* bismuth sulfide bromide in P6_3mc: r²SCAN+D3(BJ) volume per atom 30 Å³/atom; vs expt.: BiSBr (Pnma): volume = 26.00 Å³/atom (diffraction)
* Ba1 Ca2 O1 Sb2 Sr1 in I4mm, biaxially strained by -2.4% in the (001) plane: SevenNet-0 (machine-learned potential) volume per atom 29 Å³/atom
* Au5In in R32: BEEF-vdW volume per atom 19 Å³/atom
* Ca1 Cu2 S4 Si1 in I-42m: r²SCAN+D3(BJ)-ATM volume per atom 19 Å³/atom
* B1 C1 La4 Ni2 Zn2 in I4/mmm: MACE-MPA-0 (machine-learned potential) volume per atom 22 Å³/atom
* cobalt phosphosulfide in Pmn2_1, under uniaxial strain of -1% in the [100] direction: LDA volume per atom 13 Å³/atom
* MgSn2ZnSe4 in P-42m: HSE06 volume per atom 31 Å³/atom
* Mg3 S3 Se1 Zn1 in R3m, biaxially strained by +1% in the (11-20) plane: r²SCAN+D4 volume per atom 23 Å³/atom
* MnP-type nickel germanide: r²SCAN+rVV10 volume per atom 13 Å³/atom; vs expt.: volume = 13.40 Å³/atom (diffraction)
* epsilon-tricobalt nitride: optB86b-vdW volume per atom 9 Å³/atom
* Cl6 Cu2 Te1 in R-3: BEEF-vdW volume per atom 27 Å³/atom
* scandium aluminate in R-3: r²SCAN volume per atom 10 Å³/atom; vs expt.: ScAlO3 (Pnma): volume = 9.30 Å³/atom (283 K, diffraction)
* Ga1 Ir1 Rh1 Zn1 in F-43m, biaxially strained by -1.5% in the (110) plane: MACE-MPA-0 (machine-learned potential) volume per atom 14 Å³/atom
* K3InCl6 in R-3: PBEsol volume per atom 30 Å³/atom; vs expt.: K3InCl6 (P21/c): volume = 27.65 Å³/atom (295 K, diffraction)
* As1 Cu3 Se4 in P-43m, at 1.5 GPa: HSEsol volume per atom 20 Å³/atom
* Cd1 In3 Sr2 in Cm: r²SCAN volume per atom 30 Å³/atom
* Ge1 Sc2 Se1 Te3 in R3m: vdW-DF2 volume per atom 33 Å³/atom
* Hg5 S2 Se3 in R3m: PET-OMat-S+D3(BJ) (machine-learned potential) volume per atom 28 Å³/atom
* Al1 Ba1 Nb1 O6 Sr1 in F-43m: r²SCAN volume per atom 12 Å³/atom
* InAl3AsSb3 in Amm2: PET-OMat-S (machine-learned potential) volume per atom 30 Å³/atom
* Mg3BN3 in P63/m, at 6 GPa: r²SCAN+D3(BJ) volume per atom 10 Å³/atom; vs expt.: Mg3BN3 (P63/mmc) at ambient pressure: volume = 12.46 Å³/atom (diffraction)
* TiTaAl in P63/mmc: r²SCAN volume per atom 17 Å³/atom
* InAl3Sb4 in Pmm2, +0.8% uniaxial strain along [100]: LDA volume per atom 30 Å³/atom
* Cd3 Co1 O4 in Pmmm: PET-OMat-S (machine-learned potential) volume per atom 13 Å³/atom
* Ca1 O8 Te1 Zr2 in Cmmm, biaxially strained by -1.5% in the (001) plane: HSEsol volume per atom 12 Å³/atom
* Al3 Rh2 Ta1 in P4/mmm: r²SCAN-L volume per atom 14 Å³/atom
* Cd3Zn2Te5 in R3m: PET-OMat-S (machine-learned potential) volume per atom 34 Å³/atom
* Ag1 As2 Au1 Ba2 in Amm2: PET-MAD-S 1.6 (machine-learned potential) volume per atom 28 Å³/atom
* D022 TaNi3, biaxially strained by -3.6% in the (001) plane: HSE06 volume per atom 11 Å³/atom; vs expt.: unstrained TaNi3 (I4/mmm): volume = 12.26 Å³/atom (diffraction)
* Ag3 Cl4 Cu1 in I-42m, biaxially strained by +3.6% in the (100) plane: r²SCAN+rVV10 volume per atom 24 Å³/atom
* Al1 O6 Pb2 Ta1 in Fm-3m, at 4.5 GPa: SevenNet-0 (machine-learned potential) volume per atom 12 Å³/atom
* Lu3 S1 Sb2 in P-3m1: r²SCAN+SOC volume per atom 25 Å³/atom